Computed values

At the r²SCAN level, Mn3SiTe4 (space group No. 121) (remark: not the ground state) shows a magnetization M of 1.65 Bohr magnetons per atom.
According to mTASK, MnFeZrGe2 (space group No. 119) (P = 6 GPa) has a density of states N(E) averaged over approximately EF ± 0.2 eV of 0.355 states/eV per atom, a spin polarization around the Fermi energy of -23.33 % and a maximum spin magnetic moment on a single atom of 3.434 μ_B.
According to HISS, χ-WCo3 has a theoretical band gap Eg of 0.00 eV.
Measurements on BiO2 (P21/m) find a volume of 23.80 Å³/atom (298 K, diffraction). According to r²SCAN, BiO2 (space group No. 136) (starting space group Imma) has a V/N of 15.4 A^3/atom.
According to optB88-vdW, ZnZrO3 (space group No. 62) has a theoretical band gap Eg of 3.25 eV.
At the WC level, Co5Al4 (space group I4/mmm) shows a density of states N(E) averaged over approximately EF ± 0.2 eV of 1.144 states/eV per atom, a spin polarization around the Fermi energy of -54.23 % and a maximum spin magnetic moment on a single atom of 0.890 μ_B.
According to HSE, As2SO5 (space group No. 8) (P = 5 GPa) has a theoretical band gap Eg of 3.60 eV.
At the r²SCAN level, Mn4Pd5 (space group No. 139) (remark: not the ground state) shows a V/N of 15.0 A^3/atom.
According to HSE, B3AlNP3 (space group Amm2) has a theoretical min. direct gap of 1.147 eV.
According to r2SCAN+SOC, NbTa2Pt2Al4 (space group No. 21) (P = 4 GPa) has a V/N of 15.9 A^3/atom.
At the r²SCAN level, Cu4LiAl (space group No. 12) (+1% axial strain in the [001] direction) shows a V/N of 12.1 A^3/atom.
At the SevenNet-l3i5 (machine-learned potential) level, ordered Hf0.5Zr0.5Si (space group No. 123) (+3% axial strain in the [100] direction) shows a V/N of 19.6 A^3/atom.
According to GGA-PBEsol, Pt10NiPd (space group No. 10) has a ρ of 19.73 g/cm³ and an average nearest-neighbor distance of 2.671 Å.
At the r2SCAN+D3(BJ) level, HfTiZr2O8 (space group No. 5) shows a theoretical min. direct gap of 3.551 eV.
At the DSH level, MgB2SiN4 (space group No. 121) shows a theoretical band gap Eg of 5.05 eV.
At the r²SCAN level, W2CoCuAl4 (space group No. 166) shows a V/N of 13.7 A^3/atom.